Hf3 S2 Se2 Te2 in P3m1, (0001) biaxial strain, ε = -2.25% by DFT (LDA) => N(E) within ~0.2 eV of E_F 0.248 states/eV per atom
ZnGa2GeN4 in I-42m by DFT-HSE06 => calculated bandgap energy 2.99 eV; vs observed: ZnGa2GeN4 (alloy, P63mc): band gap = 3.02 eV
Ru3 Si4 W1 in R3, shear strain of +2.25% between the [11-20] and [1-100] directions by DFT-r2SCAN => average nearest-neighbor distance 2.390 Å, shortest W nearest-neighbour distance 2.455 Å, longest W–X distance (X = first-shell neighbor) 2.909 Å
C1 Ru2 in Pnnm by DFT-HSE06 => min. optical phonon freq. at Γ (imag. as negative) 122.4 cm^-1
Li1 O6 Sc1 Sn2 in R3, +2.4% axial strain in the [0001] direction by r2SCAN+rVV10 => E_strain 3.976 meV per atom, uniaxial stress (+ tensile, − compressive) 4.711 GPa
Be3Zn3S2Se4 in Cm by DFT-PBEsol (remark: without LO-TO splitting) => highest optical phonon frequency at Γ 560 cm^-1
Ba1 Fe2 Sb2 in I4/mmm by DFT-PBEsol (remark: not the ground state; without LO-TO splitting) => highest optical phonon frequency at Γ 230 cm^-1
Ti4S7O in P1 by DFT-PBEsol => mass density 3.162 g/cm³, average nearest-neighbor distance 2.186 Å, unit cell dimension a 4.752 Å, cell parameter along the b axis 4.785 Å, c 9.976 Å
La2GaAl2Ge in P-6m2 by SevenNet-0 (machine-learned potential) => E_f -0.66 eV/atom
CaInSnH in P3m1 by PET-MAD-S 1.6 (machine-learned potential) => Hill shear modulus 17.98 GPa, Hill-averaged Young's modulus 46.75 GPa, elastic tensor component C11 80.62 GPa, elastic tensor component C12 40.42 GPa, elastic tensor component C13 26.74 GPa, elastic tensor component C33 37.55 GPa
CdI2-type VI2 in P-3m1, +3% uniaxial strain along [1-100] by rVV10 => largest local magnetic moment (spin contribution) 2.781 μ_B, E_strain 4.497 meV per atom, uniaxial stress (+ tensile, − compressive) 1.498 GPa
VNbN2 in Pmm2 by PET-MAD-S 1.6 (machine-learned potential) => bulk elastic modulus 273 GPa